Calculated properties

Formula & Space group & Case & measured & Theory & Remark & Result \\
\hline
CrSeO4 & C2/c & - & - & TPSS & doubtful: it includes the strain energy of another functional's geometry & enthalpy of formation -0.85 eV/atom \\
trigonal Mg4Ta2S9 & #165 & - & - & r2SCAN & - & electron band mass 0.55 m_0 \\
Ga2NP & P-4m2 & - & - & MACE-MPA-0 (machine-learned potential) & without LO-TO splitting & top zone-centre optical mode 356 cm^-1 \\
rhombohedral KCrO2 (potassium chromite) & #166 & - & - & WC+U & not the ground state & net spin moment 0.75 μ_B/atom \\
monoclinic ordered In2S2.5Se0.5 & #5 & - & - & PW91 & - & reciprocal of the direction-averaged inverse hole effective mass 0.668 m_0 \\
cubic Nb3Ge (niobium-germanium) & #221 & - & - & PBE & doubtful & mean Fermi speed 3.351 10⁵ m/s \\
tetragonal TiTaRuCo & #99 & biaxially strained by +2% in the (110) plane & - & MACE-MPA-0 (machine-learned potential) & - & strain energy 8.101 meV per atom; mean in-plane stress (negative in compression) 4.368 GPa \\
Si2CGe & P3m1 & -1.2% uniaxial strain along [0001] & - & LAK & - & density of electronic states g(E) within roughly 0.2 eV on either side of the Fermi level 0.116 states/eV per atom; strain energy 2.271 meV per atom; uniaxial normal stress (compression negative) -3.946 GPa \\
trigonal Se (selenium) & #152 & - & volume 26.10 Å³/atom (diffraction) & PBE+D3(BJ) & - & atomic volume 24.3 Å^3/atom \\
monoclinic ordered In2S1.5Te1.5 & #12 & - & - & r2SCAN+D3(BJ) & - & D_calc 5.597 g/cm³; ⟨dNN⟩ 2.664 angstrom; cell parameter a 19.98 angstrom; b 3.961 angstrom; unit cell dimension c 7.074 angstrom; β angle of the conventional unit cell 96.06 ° \\
Sn2CrMoTe6 & - & 2D sheet & - & PBE & - & ionization energy 4.97 eV \\
orthorhombic In3NAs2 & #44 & biaxially strained by +2% in the (001) plane & - & PBEsol & - & strain energy 4.244 meV per atom; mean in-plane stress (negative in compression) 1.514 GPa \\
orthorhombic InGaAsBi & #25 & - & - & PBE & doubtful: it includes the strain energy of another functional's geometry & enthalpy of formation -0.08 eV/atom \\
hexagonal Ge3C & #187 & - & - & MACE-MPA-0 (machine-learned potential) & - & atomic volume 18.3 Å^3/atom \\
cubic Ta3WC4 & #221 & - & - & PBEsol & - & bulk modulus 357 GPa \\
trigonal ordered Si0.5Ge0.5 & #156 & at 4 gigapascals & Si0.5Ge0.5 (alloy, amorphous): optical gap 1.45 eV (film, hydrogenated a-Si,Ge:H, about 50 at.% Ge, glow discharge, Tauc plot) & HSE06 & - & calculated band gap 0.88 eV \\
hexagonal boron nitride & - & biaxially strained by -0.75% in the (0001) plane & unstrained BN (hexagonal, AA' stacking, P63/mmc): highest zone-centre phonon 1366 cm⁻¹ (Raman spectroscopy) & LDA & without LO-TO splitting & top zone-centre optical mode 1439 cm^-1 \\
ordered InSe0.5S0.5 & - & 2D sheet & - & LDA & - & EA 4.69 eV \\
tetragonal Rb2CsScF6 & #87 & biaxially strained by +1.2% in the (110) plane & - & HSE06 & - & calculated band gap 7.99 eV \\
CdGa2S4 & Fd-3m & - & - & PBEsol+D3 & - & enthalpy of formation -0.74 eV/atom \\
Mg3ZnF8 & Immm & - & - & GLLB-SC & - & electron band mass 0.70 m_0 \\
rhombohedral LiBiO3 (lithium bismuthate) & #167 & - & - & PBE & - & electron band mass 0.54 m_0 \\
CaCd4La & F-43m & - & - & PBEsol & - & D_calc 7.061 g/cm³; ⟨dNN⟩ 3.134 angstrom; cell parameter a 8.394 angstrom; Ca-site bond length averaged over the 16 nearest neighbours 3.519 angstrom \\
hcp Co & P63/mmc & at 15 GPa & - & MEAM (force field) & - & lowest zone-center optical phonon frequency (negative if imaginary) 168.1 cm^-1 \\
fluorite-type Al2Cu & - & - & - & EAM (force field) & - & ΔE relative to C2/m 290.4 meV per atom \\
hexagonal CeYCo6B4 & #191 & biaxially strained by -1.5% in the (0001) plane & - & PBEsol & - & cell parameter a 4.881 angstrom; unit cell dimension c 6.071 angstrom; D_calc 8.296 g/cm³; ⟨dNN⟩ 2.195 angstrom; shortest bond length from Y to its first coordination sphere 2.818 angstrom; longest Y bond length in the first coordination shell 3.036 angstrom \\
rhombohedral HfGeSi2O8 & #160 & - & - & MACE-MPA-0 (machine-learned potential) & - & atomic volume 21.2 Å^3/atom \\
hexagonal Gd5CoTl3 & #193 & - & - & PBE+U & - & enthalpy of formation -0.29 eV/atom \\
rhombohedral GaS (gallium(II) sulfide) & #166 & - & GaS (P63/mmc): formation enthalpy -50 kcal/mol (298 K) & r2SCAN+D3(BJ)-ATM & - & enthalpy of formation -0.83 eV/atom \\
tetragonal AuMnSb & #119 & - & AuMnSb (F-43m): ordered moment 4.2 μB (for Mn) & SCAN & - & density of electronic states g(E) within roughly 0.4 eV on either side of the Fermi level 0.142 states/eV per atom; maximum spin magnetic moment on a single atom 4.287 μB \\
cubic FeCoNi2 & #225 & - & - & PBE & - & net spin moment 1.42 μ_B/atom \\
ZnHgTe2 & P4/mmm & - & - & PBE & - & enthalpy of formation -0.07 eV/atom \\